InNiPdZn (space group F-43m, #216); SevenNet-l3i5 (machine-learned potential); elastic constant C<sub>11</sub> 118.5 GPa; elastic constant C<sub>12</sub> 132.5 GPa; elastic constant C<sub>44</sub> 23.56 GPa
IrCrTa<sub>2</sub> (space group P4/mmm, #123), -1.2% (001) biaxial strain; LDA; DOS near E<sub>F</sub> (about ±0.2 eV) 0.624 states/eV per atom; mean Fermi velocity ⟨v<sub>F</sub>⟩ 3.886 10⁵ m/s; ΔE vs. the undeformed cell 2.746 meV per atom; mean in-plane stress (negative in compression) -2.729 GPa
Ta8CoSi3 (space group P422); LDA (remark: doubtful: it includes the strain energy of another functional's geometry); formation energy -0.52 eV/atom
Au<sub>4</sub>LuLa<sub>3</sub>O<sub>4</sub> (space group I4mm, #107); optPBE-vdW; computed E<sub>g</sub> (direct) 0.300 eV
La3Y3Zn3AlTl2 (space group Imm2); r²SCAN; lowest zone-center optical phonon frequency (negative if imaginary) 35.32 cm⁻¹
ZnSc4P4S (space group R3m); DD-PBE0; computed bandgap 2.16 eV
2H-CuScO<sub>2</sub> (space group P6<sub>3</sub>/mmc, #194), under uniaxial strain of -1% in the [1-100] direction; LDA; computed E<sub>g</sub> (direct) 2.302 eV [measured: unstrained CuScO2 (3-layer polytype, R-3m): optical gap 3.88 eV (powder, UV-vis absorption spectra)]
Al<sub>2</sub>In<sub>2</sub>SbAs<sub>3</sub> (space group P-4m2, #115), under uniaxial strain of +0.75% in the [001] direction; MACE-MPA-0 (machine-learned potential); ΔE vs. the undeformed cell 0.203 meV per atom; stress along the uniaxial loading direction (positive for tension) 0.320 GPa